Computed values

Within r2SCAN+rVV10, 1T-hafnium diselenide (remark: without LO-TO splitting) is found to have a highest optical phonon frequency at Γ of 222 cm^-1.
Within DFT-PBEsol, TiMoN [I4$_1$md, No. 109] (uniaxial [100] strain of -2.4%) is found to have a cell volume per atom of 11.8 Å^3/atom.
Within PBE+D3, Hg$_3$STe$_2$ [P3m1, No. 156] (+1.5% strain along [0001], no Poisson relaxation) is found to have a lowest zone-center optical phonon frequency (negative if imaginary) of 14.62 cm^-1.
Within DFT-PBE, ordered Zr$_{0.5}$Ti$_{0.5}$Ge [Amm2, No. 38] (uniaxial [100] strain of -0.75%) is found to have an a of 7.495 Å, a unit-cell parameter b of 3.873 Å, a lattice constant c of 4.908 Å, a density of 6.630 g/cm3, an average nearest-neighbor distance ⟨d$_{NN}$⟩ of 2.665 Å and a minimum distance from Ge to its nearest neighbors of 2.630 Å.
Within DFT (LDA), ordered Si$_{0.5}$Ge$_{0.5}$ [P3m1, No. 156] is found to have a m$_h$* (harmonic average over directions) of 0.168 m_e.
Within rigid-ion Morse (force field), alpha-quartz GeO2 [P3221] (+1.5% biaxial strain in the (11-20) plane, other dimensions held) is found to have an E(ε) − E(0) of 0.896 meV/atom and a mean in-plane stress (negative in compression) of 0.607 GPa.
MnNiTi2O6 [R3] was studied in DFT-PBEsol (remark: not the ground state), where its density equals 4.984 g/cm3, its average nearest-neighbor distance ⟨d$_{NN}$⟩ equals 1.904 Å, its a equals 5.052 Å, its lattice constant c equals 13.81 Å and its average Ni-site bond length (6 nearest neighbors) equals 2.051 Å.
Within LDA (VWN), Ti$_3$C$_2$ MXene [P6$_3$/mmc, No. 194] (remark: doubtful) is found to have a mean density of states in a window of roughly ±0.2 eV centred on E$_F$ of 0.290 states/eV per atom.
CoNiCu2 [Cmmm] was studied in LDA (VWN), where its mean density of states in a window of roughly ±0.2 eV centred on E$_F$ equals 1.282 states/eV per atom, its mean Fermi speed equals 2.329 10⁵ m/s, its spin polarization near the Fermi level equals -66.47 % and its largest atomic spin magnetic moment equals 1.616 μB.
AuCuIn$_8$ [C222, No. 21] was studied in PET-OMat-S (machine-learned potential), where its cell volume per atom equals 25.1 Å^3/atom.
PtSeTe [P3m1, No. 156] (-3.6% (10$\bar{1}$0) biaxial strain) was studied in DFT-r2SCAN, where its computed band gap E$_g$ equals 0.00 eV.
Within DFT (LDA), MoSSe [P$\bar{3}$m1, No. 164] is found to have a cell volume per atom of 17.8 Å^3/atom.
Within revPBE, ordered Mg$_{0.5}$Cd$_{0.5}$Se [P3m1, No. 156] is found to have a cell volume per atom of 29.0 Å^3/atom.
ScFe$_7$O$_{12}$ [Cm, No. 8] was studied in PBE+U, where its largest atomic spin magnetic moment equals 4.260 μB.
In experiments on unstrained BN (wurtzite, P63mc), a = 2.553, c = 4.228 Å (XRD) and the density is 3.48 g/cm³ (300 K). w-boron nitride [P6$_3$mc, No. 186] (-0.75% (0001) biaxial strain) was studied in DFT-PBEsol, where its a equals 2.523 Å, its lattice constant c equals 4.208 Å, its density equals 3.553 g/cm3, its average nearest-neighbor distance ⟨d$_{NN}$⟩ equals 1.550 Å, its minimum distance from N to its nearest neighbors equals 1.550 Å and its longest N bond length in the first coordination shell equals 1.574 Å.
Experimentally, unstrained BaSnO3 (cubic perovskite, Pm-3m) has a = 4.112 Å. Experimentally, unstrained BaSnO3 (cubic, Pm-3m) has a density of 7.24 g/cm³ (298 K). cubic barium tin oxide (uniaxial [111] strain of +0.5%) was studied in DFT-PBEsol, where its a equals 4.131 Å, its density equals 7.159 g/cm3, its average nearest-neighbor distance ⟨d$_{NN}$⟩ equals 2.236 Å, its minimum distance from Ba to its nearest neighbors equals 2.915 Å, its longest Ba bond length in the first coordination shell equals 2.927 Å and its ⟨ε$_⊥$⟩ equals -0.121 %.
Within DFT-PBEsol, HfZrS4 [P-4m2] is found to have an a of 4.349 Å, a lattice constant c of 6.298 Å, a density of 5.546 g/cm3 and an average nearest-neighbor distance ⟨d$_{NN}$⟩ of 2.526 Å.
Within HSE03, Pb2SnTiO6 [P21/c] (+3% biaxial strain in the (001) plane) is found to have a computed minimum direct band gap of 2.519 eV.
Within SCAN, WMoN2 [P-3m1] (remark: doubtful: it includes the strain energy of another functional's geometry) is found to have an E$_{form}$ of -0.36 eV per atom.
AgAl5 [Pmmn] (at 1.5 GPa) was studied in DFT (LDA), where its computed band gap E$_g$ equals 0.00 eV.
Measurements on RbF (Fm-3m) find a band gap of 10.0 eV (approximate value). rock-salt RbF [Fm-3m] was studied in GW (G₀W₀@PBE), where its computed band gap E$_g$ equals 8.78 eV.
ordered PbS$_{0.25}$Se$_{0.75}$ [I4/mmm, No. 139] was studied in GFN1-xTB (tight binding), where its cell volume per atom equals 25.3 Å^3/atom.
SnSiS$_2$F$_2$ [Pmn2$_1$, No. 31] was studied in PBE+D2 (remark: doubtful: it includes the strain energy of another functional's geometry), where its E$_{form}$ equals -1.44 eV per atom.
Within SevenNet-l3i5 (machine-learned potential), ErNbMo4 [F-43m] is found to have a cell volume per atom of 18.1 Å^3/atom.
When unstrained ZnS (F-43m) is measured, the highest zone-centre phonon is 277.5 cm⁻¹ (16 K, Raman scattering). Within BLYP, zinc-blende ZnS [F$\bar{4}$3m, No. 216] (+1.5% (001) biaxial strain) (remark: without LO-TO splitting) is found to have a highest optical phonon frequency at Γ of 234 cm^-1.
Li$_2$TaNbO$_6$ [R$\bar{3}$, No. 148] (ε$_{biax}$ = +2% in the (0001) plane, all other strains zero) was studied in DFT-PBE, where its m$_h$* (harmonic average over directions) equals 2.065 m_e, its E(ε) − E(0) equals 7.114 meV/atom and its mean in-plane stress (negative in compression) equals 5.572 GPa.
ferrous sulfide [P4/nmm, No. 129] (+1.6% (001) biaxial strain) was studied in r2SCAN+rVV10, where its mean density of states in a window of roughly ±0.2 eV centred on E$_F$ equals 0.481 states/eV per atom and its mean Fermi speed equals 3.315 10⁵ m/s.
Within DFT (LDA), B2 cobalt aluminide is found to have a cell volume per atom of 10.8 Å^3/atom.
pilsenite (Bi$_4$Te$_3$) was studied in DFT-PBE (remark: doubtful: it includes the strain energy of another functional's geometry), where its E$_{form}$ equals -0.16 eV per atom.
Within DFT (LDA), ordered Ga$_{0.75}$Al$_{0.25}$As [P3m1, No. 156] (external pressure of 1 GPa) is found to have an electron effective mass m* of 0.07 m_e.
Measurements on unstrained TiO2 (anatase, I41/amd) find a smallest direct gap of 3.5 eV. titania-II [Pbcn, No. 60] (-1.5% strain along [001], no Poisson relaxation) was studied in r2SCAN0, where its computed minimum direct band gap equals 5.414 eV.
Within DFT-PBE, HfZrGe$_2$O$_8$ [I$\bar{4}$, No. 82] is found to have an E$_{form}$ of -2.53 eV per atom.